First-principles data

| crystal | symmetry | case | theory | remark | result | lab value |
|---|---|---|---|---|---|---|
| Ba4SbBiO | I4mm | - | r2SCAN+rVV10 | - | atomic volume 36.6 Å³/atom | - |
| NaAg3TiS4 | P-43m | - | M08-SO | - | calculated direct band gap 5.338 eV | - |
| PtSi2 | Pnnm | - | DFT (PBEsol) | - | atomic volume 15.8 Å³/atom | - |
| HfNb4 | R-3m | - | PET-OMAD-S (machine-learned potential) | - | elastic modulus C44 25.86 GPa; Hill-averaged Poisson ratio 0.440; vL (polycrystal) 3.916 km s⁻¹; transverse acoustic velocity vT in polycrystalline form 1.286 km s⁻¹; Debye temperature from elastic constants 165.6 K | - |
| Zn2InGa3O8 | R-3m | - | TASK | - | average electron effective mass 0.28 mₑ | - |
| ordered PbZn1.5Cd0.5O3 | C2 | - | DFT (PBEsol) | doubtful | orientationally averaged effective hole mass (harmonic average) 0.909 mₑ | - |
| LaRu2SiAs | I4mm | (001)-plane biaxial strain: +0.5% | optB88-vdW | - | atomic volume 18.7 Å³/atom | - |
| TiCr2 | Fd-3m | - | DFT (PBEsol) | - | atomic volume 13.0 Å³/atom | TiCr2 (P63/mmc): volume = 14.05 Å³/atom (diffraction) |
| antiperovskite Sc3CSn | - | - | WC | - | density of electronic states g(E) within roughly 0.4 eV on either side of the Fermi level 0.476 states/eV per atom | - |
| Pb2BiNbO6 | P4/mmm | - | PET-OMat-S (machine-learned potential) | - | frequency of the lowest Γ-point optical mode (negative values denote imaginary frequencies) -230.4 cm^-1 | - |
| FeIr3 | P4/mmm | - | MACE-MPA-0 (machine-learned potential) | - | atomic volume 14.0 Å³/atom | - |
| magnesium metasilicate | C2/m | - | DFT (PBEsol) | - | average electron effective mass 0.42 mₑ | - |